Calculated properties

* zinc blende GeC in F-43m, substitutional P on the Ge site, 1 out of 16: PBEsol+D3(BJ) (remark: doubtful: it includes the strain energy of another functional's geometry) substitution energy 0.64 eV
* anti-K2NiF4-type Sr4Sb2O, (100) surface plane, slab thickness = 9.9 Å: PBE+D4 electron affinity 2.27 eV
* Ga2TeSe, freestanding sheet: HSE06@PBE calculated band gap 2.59 eV
* ZnS in Imm2: DFT-r2SCAN volume 19.5 Å³ per atom [expt.: ZnS (10-layer polytype, P63mc): volume = 19.76 Å³/atom (diffraction)]
* InSe in Pnnm, (010) surface plane, slab thickness = 11.1 Å: WC (remark: doubtful: it includes the strain energy of another functional's geometry) surface energy 0.57 J/m²
* In2GaAlP4 in Pm: DFT-PBE mean electron effective mass 0.13 electron masses
* Sb2SeTe2 in R3m, freestanding sheet, 3-layer: PET-OMat-S+D3(BJ) (machine-learned potential) cleavage energy 0.42 J/m²
* La2AsN in P4/mmm: DFT-PBE density 6.163 g/cm³, mean distance to the nearest neighbour 2.907 Å, mean distance from N to its 6 nearest neighbours 2.912 Å, mean distance from As to its 6 nearest neighbours 2.912 Å
* TiNbCN in R3m: DFT-PBEsol density of states within about 0.4 eV of the Fermi level 0.342 states/eV per atom
* InAlP2 in P-4m2, neutral Al vacancy, 32-atom cell: DFT-PBEsol mean outward shift of the defect site's first shell of neighbours -0.181 Å, largest shift of a host atom 0.214 Å
* Al2O3 in Pbcn, (100) surface plane, slab thickness = 3.5 Å: DFT-HSE06 electron affinity 2.60 eV [expt.: Al2O3 (amorphous): electron affinity = 3 eV]
* Na2CoGaO4 in C2/m, (010) surface plane, slab thickness = 7.3 Å: vdW-DF-cx electron affinity 3.15 eV
* Hf5ZrN6 in C2/m: DFT-PBE lattice constant a 10.68 Å, lattice constant b 3.206 Å, lattice constant c 9.095 Å, density 12.58 g/cm³, mean distance to the nearest neighbour 2.256 Å, β of the conventional cell 115.2 °
* PNbS4 in I-4, substitutional Mo on the Nb site, 1 out of 8: DFT-HSE06 largest spin moment on one atom 0.798 μB
* Ga2AlAs3 in Imm2, neutral Ga monovacancy, 30-atom simulation cell, with respect to the elemental phases: DFT-PBE formation energy 3.50 eV
* Mo2Te3S in Cm, sheet, 2 layers: rVV10 calculated smallest direct gap 0.683 eV